DFT results

VTi2Se6 in R-3 / r2SCAN+D3(BJ) / mean atomic volume: 21.2 Å³/atom
Sr4ZrPb3O12 in P-1, +1.6% biaxial strain in the (010) plane / GGA-PBEsol / mean atomic volume: 14.6 Å³/atom
Ti3Pd5 in P4/mmm, +1.6% biaxial strain in the (110) plane / PET-MAD-S 1.6 (machine-learned potential) / mean atomic volume: 15.7 Å³/atom
Na2CaHfTe4 in P2/m / PET-OMAD-S (machine-learned potential) / mean atomic volume: 29.6 Å³/atom
CaLa2Zn in P4/mmm / PBEsol+D3(BJ) (remark: doubtful: it relaxed to a cell whose proportions differ from the given one's by over 8%) / mean atomic volume: 28.7 Å³/atom
SnGe4SiN8 in R3m / GGA-PBEsol / mean atomic volume: 10.2 Å³/atom
SnPbGe2 in Pmc21 / AM05 / mean atomic volume: 30.4 Å³/atom
IrCo2Al3 in Cmmm / HSE / mean atomic volume: 12.0 Å³/atom
Zn2HgAsI3 in Pm / GGA-PBEsol / mean atomic volume: 33.4 Å³/atom
NbS2 in P42/mnm, at 2.5 GPa / HSE / mean atomic volume: 19.7 Å³/atom
AuCuIn4 in P4/mmm, +1% biaxial strain in the (110) plane / GGA-PBEsol / mean atomic volume: 22.1 Å³/atom
Rb4HI3 in Pm-3m / r²SCAN / mean atomic volume: 47.9 Å³/atom
cubic antiperovskite Ca3GeO in Pm-3m / r2SCAN+D3(BJ) / mean atomic volume: 20.6 Å³/atom; vs expt.: volume 21.14 Å³/atom (diffraction)
CaLaAu2 in Fm-3m / WC / mean atomic volume: 24.5 Å³/atom
YB in R-3m / HSE / mean atomic volume: 17.1 Å³/atom
V2Mn3Al in Cmmm, +1.6% uniaxial strain along [100] / r²SCAN (remark: doubtful) / mean atomic volume: 13.8 Å³/atom
α-germanium(II) telluride in R3m, -1% uniaxial strain along [1-100] / HSE / mean atomic volume: 27.5 Å³/atom; vs expt.: unstrained GeTe (Fm-3m): volume 26.81 Å³/atom (diffraction)
HfS2 (hafnium(IV) sulfide) in Pca21 / r²SCAN / mean atomic volume: 19.8 Å³/atom
Mo3Ru2Cu3 in Amm2 / PET-MAD-S 1.6 (machine-learned potential) / mean atomic volume: 13.7 Å³/atom
Mg4TeSe3 in Pm-3m / r²SCAN / mean atomic volume: 22.0 Å³/atom
MgHgZnSe3 in P3m1 / Hartree-Fock / mean atomic volume: 28.0 Å³/atom
SnGeSi in P3m1 / LDA / mean atomic volume: 24.5 Å³/atom
AuInAt4 in I-4 / r2SCAN+SOC / mean atomic volume: 44.9 Å³/atom
MgSiSe3 in R-3 / r²SCAN / mean atomic volume: 21.3 Å³/atom
LaSn2 in P-3m1 / PET-MAD-S 1.6 (machine-learned potential) (remark: doubtful: it relaxed to a cell whose proportions differ from the given one's by over 8%) / mean atomic volume: 30.2 Å³/atom
AgBSe2 in Cc, at 8 GPa / HSE (remark: doubtful) / mean atomic volume: 17.1 Å³/atom
Cd4PbTe5 in R3m / MACE-MPA-0+D3(BJ) (machine-learned potential) / mean atomic volume: 37.3 Å³/atom
HfNb2Si2C5 in P3m1 / GGA-PBEsol / mean atomic volume: 12.8 Å³/atom
SrAuIn in P-1 / GGA-PBEsol / mean atomic volume: 26.0 Å³/atom
Sc4ZrC4 in I4/m / GGA-PBEsol / mean atomic volume: 14.0 Å³/atom
BaIn2Ga2 in I4/mmm / HSE / mean atomic volume: 26.1 Å³/atom
NaGaGeBrCl5 in P1 / GGA-PBEsol / mean atomic volume: 25.4 Å³/atom